DFT results

1. RbNbCl6 (space group R-3): DFT (PBEsol) lattice parameter along the a axis 9.432 Å, c 8.547 Å, crystal density 2.958 g/cc, mean NN distance 2.494 Å, average nearest-neighbor distance for chlorine atoms 2.353 Å
2. alpha-TeO2 (space group P41212): hybrid DFT (HSE06) lattice parameter along the a axis 4.885 Å, c 7.726 Å, crystal density 5.750 g/cc, mean NN distance 1.870 Å, separation of the closest pair of atoms 1.870 Å; vs measured: a = 4.808, c = 7.612 Å (X-ray diffraction), density = 5.99 g/cm³ (tetragonal, 298 K, X-ray density)
3. Na2PSe3 (space group #64), substitutional S impurity at the P site, 1 of 4 replaced: DFT (PBEsol) lattice parameter along the a axis 11.60 Å, b 13.16 Å, c 7.926 Å, average nearest-neighbor distance at the 4-coordinate dopant site 2.359 Å, relative change in mean atomic volume -0.869 %
4. Na3Ca3InP4 (space group #186): DFT (r2SCAN) lattice parameter along the a axis 9.355 Å, c 7.105 Å; vs measured: a = 9.358, c = 7.148 Å (200 K, diffraction)
5. CsH2N (space group P1): DFT (PBEsol) lattice parameter along the a axis 4.180 Å, b 4.491 Å, c 4.519 Å
6. AgHg2BSe4 (space group #82), substitutional K impurity at the Ag site, 1 of 4 replaced: DFT (r2SCAN) lattice parameter along the a axis 5.817 Å, c 11.76 Å, average nearest-neighbor distance at the 4-coordinate dopant site 2.926 Å, relative change in mean atomic volume 2.981 %
7. ordered Mg0.375Zn0.625Se0.5Te0.5 (space group #6), substitutional Cd impurity at the Zn site (site 1 of 5), 1 of 10 replaced: DFT (r2SCAN) lattice parameter along the a axis 10.14 Å, b 4.269 Å, c 10.17 Å, average nearest-neighbor distance at the 4-coordinate dopant site 2.762 Å, relative change in mean atomic volume 1.331 %
8. AuPSe4 (space group #2): r2SCAN+D3(BJ) lattice parameter along the a axis 6.006 Å, b 7.298 Å, c 8.083 Å
9. K2PbZrSe4 (space group P2/m), Rb substituting for K (site 1 of 2), 1 in 8: DFT (r2SCAN) lattice parameter along the a axis 7.477 Å, b 4.139 Å, c 7.901 Å, average nearest-neighbor distance at the 6-coordinate dopant site 3.463 Å, relative change in mean atomic volume 0.633 %
10. BaGe7P12 (space group #148), substitutional Pb impurity at the P site (site 1 of 2), 1 of 24 replaced: DFT (r2SCAN) lattice parameter along the a axis 12.86 Å, c 9.365 Å, average nearest-neighbor distance at the 3-coordinate dopant site 2.706 Å, relative change in mean atomic volume 1.937 %
11. Y3Au2Zn (space group #123): DFT (r2SCAN) lattice parameter along the a axis 3.575 Å, c 10.74 Å, crystal density 8.781 g/cc, mean NN distance 3.084 Å, separation of the closest pair of atoms 3.070 Å
12. TiIr4Zn2Ga (space group P4/mmm): DFT (r2SCAN) lattice parameter along the a axis 4.268 Å, c 6.070 Å
13. Hf2Pd9Sn (space group #123): DFT (r2SCAN) lattice parameter along the a axis 3.986 Å, c 11.97 Å
14. Ti3AgCu4 (space group #25): DFT (r2SCAN) lattice parameter along the a axis 2.644 Å, b 8.991 Å, c 4.744 Å
15. ScRh2Si2 (space group I4/mmm), Ni substituting for Rh, 1 in 10: DFT (r2SCAN) lattice parameter along the a axis 3.947 Å, c 9.786 Å, average nearest-neighbor distance at the 4-coordinate dopant site 2.320 Å, relative change in mean atomic volume -1.093 %
16. ScInAlN3 (space group #15): DFT (r2SCAN) lattice parameter along the a axis 5.455 Å, b 9.355 Å, c 5.397 Å